Simulation summary

DFT (PBEsol) run on Al3Ag3Co2 [P4/mmm, No. 123], P = 5 GPa finished: magnetic moment per atom = 0.10 μB per atom
MACE-MPA-0 (machine-learned potential) run on Sc4Sb2BiP [P-3m1, No. 164] finished: shear modulus (VRH average) = 40.25 GPa, Hill Young's modulus EH = 101.2 GPa, stiffness matrix element C11 = 109.9 GPa, stiffness matrix element C12 = 38.69 GPa, stiffness matrix element C13 = 55.62 GPa, stiffness matrix element C33 = 106.0 GPa
DFT (PBEsol) run on PtRuLaSi2 [P4/nmm, No. 129] finished: atomic volume = 17.5 Å³ per atom
r2SCAN meta-GGA run on PNO [I2_12_12_1, No. 24] finished: hole eff. mass (directional harmonic avg.) = 2.036 m_e, shear modulus (VRH average) = 59.39 GPa, Hill Young's modulus EH = 132.6 GPa, ν_VRH = 0.116, longitudinal wave velocity of the polycrystalline aggregate = 7.096 km/s
SOGGA run on CeNbO4 [C2/c] (remark: doubtful: it includes the strain energy of another functional's geometry) finished: ΔHf = -3.08 eV atom⁻¹
SevenNet-l3i5 (machine-learned potential) run on Sr2CuO2I [R-3m] finished: ΔHf = -1.99 eV atom⁻¹
PET-MAD-S 1.6+D3(BJ) (machine-learned potential) run on Cd2Hg3Te5 [R3m] finished: frequency of the lowest Γ-point optical mode (negative values denote imaginary frequencies) = 10.62 cm-1
r²SCAN+D3(BJ) run on C18H8N4O2 [C2/m, No. 12], P = 4 GPa (remark: doubtful) finished: me* = 1.58 m_e
MACE-MPA-0 (machine-learned potential) run on Pt2RhFe3 [P3m1, No. 156] finished: ΔHf = 0.02 eV atom⁻¹
r2SCAN meta-GGA run on RhMn5 [Amm2, No. 38] finished: electronic DOS in a window of about ±0.2 eV centered on the Fermi energy = 1.187 states/eV per atom
DFT (PBEsol) run on Cu2Ta [Fmmm, No. 69] (remark: doubtful: it relaxed to a cell whose proportions differ from the given one's by over 8%) finished: atomic volume = 13.5 Å³ per atom
CAM-B3LYP run on rhombohedral LAO, +1% biaxial strain parallel to (10-10) finished: calculated bandgap energy = 8.62 eV; vs expt.: unstrained LaAlO3 (R-3c): band gap 5.6 eV (single crystal, optical measurement)